Lattice constant a, by material and method

SrCuAs (P63/mmc)
- calculated, DFT (r2SCAN): 4.247 Å
- expt.: 4.273 Å (X-ray diffraction)

NaCeO2 (I41/amd)
- calculated, DFT (PBE): 4.777 Å
- expt.: 4.779 Å (1.5 K, neutron powder diffraction)

TiIr (P4/mmm)
- calculated, DFT (PBEsol): 2.899 Å
- calculated, DFT (r2SCAN): 2.924 Å
- expt.: 2.915 Å (tetragonally distorted CsCl type)
- expt.: 2.948 Å (diffraction)

K2Ga3 (I4/mmm)
- calculated, DFT (LDA): 5.972 Å
- calculated, DFT (r2SCAN): 6.1 Å
- expt.: 6.138 Å (X-ray diffraction)

tetragonal perovskite NaTaO3
- calculated, DFT (PBE): 5.548 Å
- calculated, DFT (LDA): 5.427 Å
- calculated, DFT (PBEsol): 5.491 Å
- expt.: 5.508 Å (tetragonal perovskite, powder, sol-gel, 50 nm crystallites, X-ray diffraction)

D022 VPt3 (I4/mmm)
- calculated, DFT (PBE): 3.887 Å
- calculated, DFT (PBEsol): 3.84 Å
- calculated, hybrid DFT (HSE06): 3.885 Å
- expt.: 3.861 Å (diffraction)
- expt.: 3.839 Å (diffraction)
- expt.: 3.86 Å (TiAl3 type (DO22))

RbCdCO3F (P-6c2)
- calculated, DFT (r2SCAN): 5.221 Å
- expt.: 5.211 Å (293 K, diffraction)

rutile-type CoF2
- calculated, hybrid DFT (HSE06): 4.714 Å
- calculated, DFT (PBEsol): 4.622 Å
- calculated, DFT (LDA): 4.773 Å
- expt.: 4.695 Å (rutile)
- expt.: 4.7 Å (rutile)
- expt.: 4.71 Å (tetragonal)

LiYbS2 (R-3m)
- calculated, DFT (r2SCAN): 3.858 Å
- calculated, DFT (PBEsol): 3.792 Å
- expt.: 3.842 Å

Cs2TlGaF6 (Fm-3m)
- calculated, DFT (PBE): 9.349 Å
- expt.: 9.182 Å (cubic elpasolite)

CaCu5-type GdCu5
- calculated, DFT (PBEsol): 4.982 Å
- expt.: 5.036 Å (diffraction)

K2CeF6 (P-62m)
- calculated, DFT (PBEsol): 6.509 Å
- expt.: 6.52 Å (hexagonal)

Ta6Fe7 μ phase
- calculated, DFT (PBEsol): 4.798 Å
- calculated, DFT (r2SCAN): 4.883 Å
- expt.: 4.911 Å (Fe7W6 type, X-ray diffraction)

EuPt4Ge12 (Im-3)
- calculated, PBE+U: 8.755 Å
- expt.: 8.643 Å (filled skutterudite)

LuPb2 (I4/mmm)
- calculated, DFT (r2SCAN): 3.898 Å
- calculated, DFT (PBE): 3.91 Å
- expt.: 3.706 Å (diffraction)

La3Cu4P4O2 (I4/mmm)
- calculated, DFT (r2SCAN): 4.04 Å
- expt.: 4.033 Å